DFT results

Compound, Symmetry, Case, Functional, Remark, Calculated band gap [eV], experimental value
(110) Mg2CdZnO4 surface, "P4mm, no. 99", film thickness 8.9 Å, HSE06@PBE, -, 2.46, -
beta-Si3N4, "P6_3/m, no. 176", -, PBE0@PBE, -, 6.48, Si3N4 (amorphous): band gap 5.0 eV (stoichiometric)
(100) PtGe2 surface, "Pnnm, no. 58", film thickness 11.5 Å, DFT (PBE), -, 0.00, "bulk PtGe2 (Pnnm): band gap 0 eV (metallic, no gap)"
(100) monoclinic GaAlO3 surface, -, film thickness 17.9 Å, HSE06@PBE, -, 4.81, "GaAlO3 (alloy, R-3c): band gap 6.45 eV (film, XPS energy-loss onset)"
BiSbSe3, "R3m, no. 160", -, r2SCAN+D3(BJ), doubtful: the gap is so narrow that the bands may be crossed or inverted, 0.14, -
ordered GeSe0.5S0.5, "Pmc2_1, no. 26", "2D form, 3 monolayers", HSE06@PBE, -, 1.49, "bulk GeSe0.5S0.5 (alloy, Pnma): band gap 1.38 eV (polarised absorption and photoreflectance)"
M'-YTaO4, P2/c, "(010) surface, 16.3 Å film", DFT (PBE), -, 4.09, "YTaO4 (P2/c): optical gap 5.1 eV (at an unstated temperature, from absorption and luminescence, on a powder)"
Yb4S3O, Pm-3m, -, DFT (PBEsol), -, 0.00, -
(010) Si2P2S surface, "Cmc2_1, no. 36", film thickness 6.3 Å, DFT (PBE), -, 0.87, -
Ti2HfCN2, I4/mmm, "(110) surface, 8.9 Å film", DFT (r2SCAN), -, 0.00, -
Sn2Ge2HfSi3O16, "Pmm2, no. 25", -, hybrid DFT (HSE06), -, 4.01, -
BN, P-6m2, "sheet, 2 layers", rev-vdW-DF2, -, 4.47, "BN (P-6m2): optical gap 5.83 eV (film, 1 layer, UV-vis absorption)"
HfZrTi2NbN5, "Imm2, no. 44", -, revTPSS, -, 0.00, -
Li2CaSiO4, I-42m, "(100) surface, 10.1 Å film", HSE06@PBE, doubtful: the cell may not be fully relaxed, 5.59, -
NbS, P-6m2, "(11-20) surface, 6.5 Å film", WC, -, 0.00, -
alpha-quartz SiO2, P3221, "(0001) surface, 9.1 Å film", DFT (LDA), -, 3.70, "bulk SiO2 (α-quartz, P3121): band gap 8.9 eV"